Simulation summary

Calculations on MgTa2O6 (C2/m, No. 12) with ωB97X yield a calculated smallest direct gap of 11.47 eV. When MgTa2O6 (P42/mnm) is measured, the optical gap is 4.28 eV (at an unstated temperature, from the absorption edge in transmission, on a single crystal).